Within DFT-r2SCAN, Pb2SnHf3O9 [P-3m1] (remark: doubtful) is found to have a mean nearest-neighbour (NN) spacing of 2.198 angstrom and a cell parameter along the c axis of 7.165 angstrom.
Within r2SCAN+D3(BJ), fluorite CaF<sub>2</sub> (+2% uniaxial strain parallel to [001]) is found to have a calculated band gap E<sub>g</sub> of 7.94 eV. Experimentally, unstrained CaF2 (Fm-3m) has a band gap of 12.0 eV (approximate value).
Within optB88-vdW, PdSn<sub>2</sub> [I4/mmm, No. 139] is found to have an E<sub>f</sub> of -0.23 eV/atom. Experiment gives PdSn2 (I41/acd) a formation enthalpy of -150 kJ/mol (at 300 K, by direct drop calorimetry).
Within DFT (LDA), Pb<sub>3</sub>SnTe<sub>4</sub> [Cmmm, No. 65] is found to have a cell volume per atom of 31.7 Å³ per atom.
forsterite (Mg2SiO4) [Pnma] (at 3 GPa) was studied in DFT-PBEsol, where its longest Mg bond length in the first coordination shell equals 2.187 angstrom and its volumetric strain equals -2.251 %.
O<sub>4</sub>Sn<sub>3</sub>Zn [P4mm, No. 99] (in the CdSn<sub>3</sub>O<sub>4</sub> lattice) was studied in DFT (LDA), where its CBM effective mass equals 0.52 m_0.
PtS<sub>2</sub> [P-3m1, No. 164] (+1% (0001) biaxial strain) was studied in MACE-MPA-0+D3(BJ) (machine-learned potential), where its elastic strain energy equals 2.317 meV atom⁻¹ and its average of the two in-plane principal stresses (tension taken as positive) equals 2.058 GPa.
CoGe<sub>3</sub>Pd<sub>2</sub>Ti<sub>3</sub> [Amm2, No. 38] (+0.5% uniaxial strain parallel to [100]) was studied in DFT-PBE, where its cell volume per atom equals 15.2 Å³ per atom.
MoS<sub>6</sub>W<sub>2</sub> [P3m1, No. 156] (+3% biaxial strain in (0001), no Poisson relaxation) was studied in GFN1-xTB (tight binding) (remark: doubtful: it relaxed to a cell whose proportions differ from the given one's by over 8%; without LO-TO splitting), where its maximum zone-center phonon frequency (no LO-TO splitting) equals 426 cm⁻¹.
Re<sub>2</sub>S<sub>7</sub>SeSn<sub>2</sub> [P3m1, No. 156] was studied in PBE+D3(BJ), where its cell volume per atom equals 19.9 Å³ per atom.
AlInN<sub>8</sub>Sc<sub>2</sub>Y<sub>4</sub> [Pm, No. 6] was studied in DFT-HSE06, where its calculated direct band gap equals 1.652 eV.
Within DFT-PBE, Te [Pm-3m, No. 221] is found to have a density of states within about 0.2 eV of the Fermi energy of 0.568 states/eV per atom and a Fermi velocity averaged over the Fermi surface of 15.52 10⁵ m/s.
AlAs (at 1 gigapascals) was studied in PET-MAD-S 1.6 (machine-learned potential), where its cell volume per atom equals 22.6 Å³ per atom. As measured, AlAs (F-43m) at ambient pressure has a volume of 22.67 Å³/atom (diffraction).
Within DFT-PBE, LiSbCr4O8 [Imm2] (remark: doubtful) is found to have a hole effective mass m<sub>h</sub>* harmonically averaged over directions of 1.537 m_0.
Within PET-OMat-S (machine-learned potential), ZrTaCoSi2 [I-4m2] (-3% biaxial strain in the (001) plane, other dimensions held) is found to have an elastic strain energy of 35.69 meV atom⁻¹ and an average of the two in-plane principal stresses (tension taken as positive) of -13.14 GPa.
K4CuMnF8 [P4/mmm] was studied in DFT-r2SCAN, where its largest local magnetic moment (spin contribution) equals 4.570 μ_B.
Within DFT-PBE, Eu<sub>3</sub>STe<sub>2</sub> [P-3m1, No. 164] (remark: doubtful) is found to have a density of states within about 0.2 eV of the Fermi energy of 0.568 states/eV per atom and a DOS spin polarization near E<sub>F</sub> of 87.66 %.
Within PBE+D3(BJ), AgBiO<sub>2</sub> [R-3m, No. 166] (+1% (0001) biaxial strain) is found to have a cell volume per atom of 19.1 Å³ per atom.
inverse perovskite InNSc<sub>3</sub> (+1% biaxial strain in (001), no Poisson relaxation) was studied in MS2, where its density of states within about 0.2 eV of the Fermi energy equals 0.504 states/eV per atom.
Within PET-OMat-S (machine-learned potential), CoRhRu [Imm2, No. 44] (remark: without LO-TO splitting) is found to have a maximum zone-center phonon frequency (no LO-TO splitting) of 226 cm⁻¹.
Within DFT-PBEsol, AlPt<sub>3</sub> [Pm-3m, No. 221] is found to have a density of states within about 0.2 eV of the Fermi energy of 0.656 states/eV per atom, a Fermi velocity averaged over the Fermi surface of 3.856 10⁵ m/s, a G<sub>VRH</sub> of 107.8 GPa, a VRH Young's modulus of 283.3 GPa, a C11 of 361.6 GPa and a C12 of 200.0 GPa.
Within DFT-PBEsol, a two-dimensional (2D) nanosheet of SeTeW is found to have an IP of 4.86 eV.
Within PET-OMat-S (machine-learned potential), Mn<sub>3</sub>NPt [P-4m2, No. 115] (-2.4% (001) biaxial strain) (remark: doubtful) is found to have a cell volume per atom of 12.2 Å³ per atom. Measurements on unstrained Mn3NPt (Pm-3m) find a volume of 12.53 Å³/atom (diffraction).
Pb<sub>3</sub>S<sub>2</sub>Se<sub>2</sub>Zn [I4/mmm, No. 139] was studied in DFT-PBE (remark: doubtful: the gap is so narrow that the bands may be inverted), where its CBM effective mass equals 0.24 m_0.
MoNbO<sub>8</sub>Ti<sub>2</sub> [C2/m, No. 12] was studied in DFT-PBEsol, where its net magnetization equals 0.15 Bohr magnetons per atom.
Within DFT-PBEsol, MoPt<sub>2</sub>W [Pm, No. 6] (uniaxially strained by +4.5% along [001], zero transverse strain) is found to have a density of states within about 0.2 eV of the Fermi energy of 0.795 states/eV per atom, an elastic strain energy of 38.56 meV atom⁻¹ and a uniaxial stress σ (positive in tension) of 16.67 GPa.
GeLi<sub>4</sub>O<sub>4</sub> [Cmcm, No. 63] was studied in r2SCAN+D3(BJ), where its hole effective mass m<sub>h</sub>* harmonically averaged over directions equals 1.971 m_0.
Within SCAN, TiAs [F-43m] is found to have a calculated band gap E<sub>g</sub> of 0.00 eV. As measured, TiAs (P63/mmc) has a band gap of 0 eV (metallic, no gap).
Within DFT-PBEsol, Zn4Se3S [Pm-3m] is found to have a cell volume per atom of 17.8 Å³ per atom.
Within r2SCAN+rVV10, Ru<sub>3</sub>W [Pm-3m, No. 221] is found to have a C44 of 250.8 GPa, a Poisson's ratio ν<sub>H</sub> in the Hill approximation of 0.269, a longitudinal wave speed c<sub>L</sub> in a polycrystal of 6.412 km s⁻¹, a polycrystalline transverse sound velocity of 3.607 km s⁻¹ and a Θ<sub>D</sub> (elastic) of 495.0 K.
O<sub>4</sub>TiV [I-4m2, No. 119] (I-4m2 starting geometry) was studied in WC, where its density of states within about 0.2 eV of the Fermi energy equals 0.546 states/eV per atom, its DOS spin polarization near E<sub>F</sub> equals 93.55 % and its largest local magnetic moment (spin contribution) equals 0.943 μ_B.
Ge<sub>2</sub>PbTe<sub>3</sub> [Immm, No. 71] was studied in DFT-r2SCAN, where its E<sub>f</sub> equals -0.13 eV/atom.